{"formula": "Na8Sr3MgNi4F24", "sg": "#1", "xc": "r²SCAN", "remark": "the magnetic order is undecided", "site magnetic moment (max.) [Bohr magnetons]": 1.70, "saturation magnetic polarisation J_s [T]": 0.09, "energetic preference for ferromagnetism over the lowest-lying alternative ordering [meV per magnetic atom]": -27}
{"formula": "FeSeO4", "sg": "Cmcm", "xc": "r2SCAN+U", "site magnetic moment (max.) [Bohr magnetons]": 3.45, "saturation magnetic polarisation J_s [T]": 0.00, "energetic preference for ferromagnetism over the lowest-lying alternative ordering [meV per magnetic atom]": -11}
{"formula": "RbCr2Cl6", "sg": "Cm", "xc": "r2SCAN+U+rVV10", "remark": "the magnetic order is undecided", "site magnetic moment (max.) [Bohr magnetons]": 3.40, "saturation magnetic polarisation J_s [T]": 0.00, "energetic preference for ferromagnetism over the lowest-lying alternative ordering [meV per magnetic atom]": -40}
{"formula": "LiNbVF6", "sg": "#102", "xc": "r2SCAN+U", "site magnetic moment (max.) [Bohr magnetons]": 2.24, "saturation magnetic polarisation J_s [T]": 0.00, "energetic preference for ferromagnetism over the lowest-lying alternative ordering [meV per magnetic atom]": -14}
{"formula": "crednerite CuMnO2", "xc": "r2SCAN+U+rVV10", "site magnetic moment (max.) [Bohr magnetons]": 3.37, "saturation magnetic polarisation J_s [T]": 0.00, "energetic preference for ferromagnetism over the lowest-lying alternative ordering [meV per magnetic atom]": -28, "experiment": "ordered moment = 3.03 μB (for Mn, 4 K, neutron powder diffraction)"}
{"formula": "Mn6Sb2Se3", "sg": "R3m", "xc": "r2SCAN+rVV10", "site magnetic moment (max.) [Bohr magnetons]": 4.37, "saturation magnetic polarisation J_s [T]": 0.01, "Fermi-level spin polarization magnitude [%]": 6, "energetic preference for ferromagnetism over the lowest-lying alternative ordering [meV per magnetic atom]": -122}
{"formula": "Sr2Ni3", "sg": "#164", "xc": "r²SCAN", "site magnetic moment (max.) [Bohr magnetons]": 0.42, "saturation magnetic polarisation J_s [T]": 0.06, "Fermi-level spin polarization magnitude [%]": 35, "energetic preference for ferromagnetism over the lowest-lying alternative ordering [meV per magnetic atom]": 3.3}
{"formula": "FeNi", "sg": "#221", "xc": "r²SCAN", "site magnetic moment (max.) [Bohr magnetons]": 3.11, "saturation magnetic polarisation J_s [T]": 1.93, "Fermi-level spin polarization magnitude [%]": 78, "energetic preference for ferromagnetism over the lowest-lying alternative ordering [meV per magnetic atom]": 44, "experiment": "FeNi (alloy, Fm-3m): ordered moment = 2.6 μB (for Fe, neutron diffuse scattering); FeNi (fcc, Fm-3m): saturation magnetisation = 1.6 T"}
{"formula": "K3Ni2F8", "sg": "#51", "xc": "r2SCAN+U", "site magnetic moment (max.) [Bohr magnetons]": 1.69, "saturation magnetic polarisation J_s [T]": 0.00, "energetic preference for ferromagnetism over the lowest-lying alternative ordering [meV per magnetic atom]": -53}
{"formula": "MnFeCo2", "sg": "Fm-3m", "xc": "GGA-PBE", "site magnetic moment (max.) [Bohr magnetons]": 2.93, "saturation magnetic polarisation J_s [T]": 2.24, "Fermi-level spin polarization magnitude [%]": 63, "energetic preference for ferromagnetism over the lowest-lying alternative ordering [meV per magnetic atom]": 175}
{"formula": "LuCrF5", "sg": "#123", "xc": "r2SCAN+U", "site magnetic moment (max.) [Bohr magnetons]": 2.98, "saturation magnetic polarisation J_s [T]": 0.00, "energetic preference for ferromagnetism over the lowest-lying alternative ordering [meV per magnetic atom]": -10}
{"formula": "Nb2Ni6Be9Ga2", "sg": "R-3m", "xc": "r²SCAN", "site magnetic moment (max.) [Bohr magnetons]": 0.07, "saturation magnetic polarisation J_s [T]": 0.02, "Fermi-level spin polarization magnitude [%]": 1}